{"compound": "orthorhombic Ti-W-Mo-Al compound TiW2MoAl12", "space_group": "Pmm2, #25", "system": "neutral Al monovacancy (site 7 of 8), supercell of 32 atoms", "method": "GGA-PBEsol", "electronic density of states near the Fermi level (within about 0.4 eV) [states/eV per atom]": 0.339}
{"compound": "SrPo", "space_group": "Fm-3m", "system": "(001) surface, 10.1 Å film", "method": "PET-MAD-S 1.6 (machine-learned potential)", "E_surf [J/m2]": 0.32}
{"compound": "trigonal Ir-Rh compound Ir7Rh2", "space_group": "P-31m, #162", "method": "HSE06 hybrid DFT", "theoretical band gap Eg [eV]": 0.00}
{"compound": "rhombohedral Sr-Ir-Rh-Ga compound SrIrRh2Ga4", "space_group": "R-3m, #166", "method": "r2SCAN meta-GGA", "electronic density of states near the Fermi level (within about 0.2 eV) [states/eV per atom]": 0.397}
{"compound": "Pd8SbSe2", "space_group": "C2/m", "system": "(100) surface, 13.9 Å film", "method": "r2SCAN meta-GGA", "mean nearest-neighbour distance [Å]": 2.584, "film thickness t from the outermost nuclear positions [Å]": 12.49, "minimum atomic pair distance r_min [Å]": 2.461}
{"compound": "MgCN2", "space_group": "R-3m", "system": "Zr substituting for Mg, 1 in 16", "method": "GGA-PBEsol", "total spin moment ms of the cell [μB]": 1.998, "maximum site-projected spin moment [μB]": 0.866}
{"compound": "C15 TaV2", "system": "Sc-for-vanadium substitution, 1 in every 16 substituted", "method": "BEEF-vdW", "electronic density of states near the Fermi level (within about 0.4 eV) [states/eV per atom]": 1.349}
{"compound": "tetragonal K2RuCl4Br2 (100)", "space_group": "I4/mmm, #139", "system": "slab thickness = 10.4 Å", "method": "vdW-DF-C09", "net magnetization [μB/atom]": 0.22}
{"compound": "InGaAl3Sb5", "space_group": "Imm2", "system": "(010) surface, 4.4 Å film", "method": "PET-OMat-S (machine-learned potential)", "E_surf [J/m2]": 0.40}
{"compound": "Ti3V2C5", "space_group": "C2/m", "method": "v2-sregTM", "electronic density of states near the Fermi level (within about 0.2 eV) [states/eV per atom]": 0.337}
{"compound": "orthorhombic IrRh2CoO8 (iridium rhodium cobalt oxide)", "space_group": "Cmmm, #65", "system": "neutral O monovacancy (next to 1 Co and 2 Rh), 24-atom supercell, referenced to the pure elements", "method": "GGA-PBEsol", "energy of formation [eV]": 2.64}
{"compound": "tetragonal Pt-Ni compound Pt2Ni5", "space_group": "I4/mmm, #139", "method": "MEAM (force field)", "remark": "without LO-TO splitting", "ω_max(Γ) [cm-1]": 292}
{"compound": "scheelite-type SrMoO4", "space_group": "I41/a", "method": "DFT-LDA", "hole effective mass (harmonic mean over directions) [mₑ]": 2.295, "Hill-averaged shear modulus GH [GPa]": 36.02, "polycrystalline Young's modulus (Hill) [GPa]": 94.63, "single-crystal elastic constant C11 [GPa]": 137.6, "single-crystal elastic constant C12 [GPa]": 79.80, "single-crystal elastic constant C13 [GPa]": 55.58, "experiment": "shear modulus = 33 GPa, Young's modulus = 87 GPa, C11 = 115.46 GPa (single crystal), C12 = 62 GPa (ultrasound velocities), C13 = 48 GPa (ultrasound velocities)"}
{"compound": "Ba6IrPt", "space_group": "R-3", "method": "r2SCAN meta-GGA", "electronic density of states near the Fermi level (within about 0.2 eV) [states/eV per atom]": 0.935}
{"compound": "hexagonal W-Ru compound WRu5", "space_group": "P-62m, #189", "method": "r2SCAN+rVV10", "electronic density of states near the Fermi level (within about 0.2 eV) [states/eV per atom]": 0.724}
{"compound": "PtPdTe3S", "space_group": "P3m1", "method": "rev-vdW-DF2", "formation energy per atom [eV/atom]": -0.29}
{"compound": "Heusler ScNi2Al (110)", "system": "slab thickness = 6.3 Å", "method": "r2SCAN+rVV10", "vacuum work function [eV]": 4.15}
{"compound": "monoclinic SrLaF5 (strontium lanthanum fluoride)", "space_group": "C2/c, #15", "method": "HSE06 hybrid DFT", "formation energy per atom [eV/atom]": -4.21}
{"compound": "rhombohedral Co-Ni-Al compound Co2NiAl5", "space_group": "R-3m, #166", "system": "Cu-for-Co substitution, with 25% copper", "method": "r2SCAN meta-GGA", "a [Å]": 2.723, "lattice parameter c [Å]": 51.50, "mean dopant–neighbour distance over the 12 closest atoms [Å]": 2.628, "relative change in volume per atom [%]": 0.374}
{"compound": "trigonal Ta2Sn2S7Se", "space_group": "P3m1, #156", "system": "As-for-S substitution (site 1 of 7), 1 in every 28 substituted", "method": "r2SCAN+D3(BJ)", "electronic density of states near the Fermi level (within about 0.4 eV) [states/eV per atom]": 0.321}
{"compound": "ZrAsS", "space_group": "Immm", "system": "(100) surface, 5.4 Å film", "method": "DFT-LDA", "vacuum work function [eV]": 3.89}
{"compound": "triclinic Ga6NP3As2", "space_group": "P1, #1", "system": "Te-for-P substitution (site 1 of 3), 1 in every 6 substituted", "method": "HSE06 hybrid DFT", "theoretical occupied-unoccupied gap [eV]": 0.000}
{"compound": "rhombohedral Ca2BiSbO6", "space_group": "R-3, #148", "method": "GGA-PBEsol", "K0 [GPa]": 125}
{"compound": "CdZnSi2P4", "space_group": "I-4", "system": "Au substituting for Cd, 1 in 5", "method": "r2SCAN meta-GGA", "energy of substitution [eV]": 1.03}